Simulation summary

compound & space group & system & method & remark & result & observed \\
\hline
Hf$_3$Zr$_2$N$_5$ & R-3m, rhombohedral & at p = 12 GPa & LDA & - & near-Fermi-level density of states (DOS, window half-width ≈ 0.2 eV) 0.314 states/eV per atom & - \\
SnGeSi$_4$N$_8$ & Pm, monoclinic & biaxial ε$_∥$ = +1.5%, (001) plane & PBE & - & a-axis lattice constant 8.065 Å; lattice parameter b 3.085 Å; c-axis length 7.909 Å; theoretical density 4.061 g cm⁻³; mean nearest-neighbour (NN) spacing 1.783 Å; distance from silicon to the closest atom in its first coordination shell 1.730 Å & - \\
Sr$_2$SnTiO$_6$ & Fm-3m, cubic & under uniaxial strain of +1.2% in the [110] direction & PBEsol & - & theoretical density 5.743 g cm⁻³; mean nearest-neighbour (NN) spacing 2.126 Å; distance from titanium to the closest atom in its first coordination shell 1.939 Å; distance from Ti to its farthest first-shell neighbor 1.953 Å; mean ε$_{trans}$ -0.305 % & - \\
LiCo6P4 & P-6m2 & - & PBE & - & ΔH$_f$ -0.63 eV per atom & - \\
IrNi$_3$Si$_4$ & R3, rhombohedral & - & WC & - & near-Fermi-level density of states (DOS, window half-width ≈ 0.2 eV) 0.268 states/eV per atom & - \\
Pt4GeSi3 & Pm & +2.4% uniaxial strain along [100] & PBE & - & mean atomic volume 15.9 Å³/atom & - \\
cristobalite-type BPO$_4$ & - & under uniaxial strain of -0.5% in the [100] direction & PBE & doubtful & harmonic mean of the directional hole effective masses 3.836 mₑ & - \\
Ru3Cu2NiAl6 & Cmmm & - & PET-OMat-S (machine-learned potential) & without LO-TO splitting & highest Γ-point phonon frequency 408 cm-1 & - \\
Sc$_5$Ge$_3$ & P6$_3$/mcm, hexagonal & - & optB88-vdW & doubtful: it includes the strain energy of another functional's geometry & ΔH$_f$ -0.87 eV per atom & - \\
BaCdAsF & P4/nmm, tetragonal & under uniaxial strain of +2% in the [001] direction & PBEsol & doubtful & static ε$_r$ 19.6 & - \\
Fe$_4$Mn & I4/mmm, tetragonal & - & vdW-DF-C09 & - & net magnetization 1.85 Bohr magnetons per atom & - \\
clausthalite (PbSe) & - & - & MS2 & - & bulk modulus B$_0$ 52 GPa & bulk modulus = 54.1 GPa \\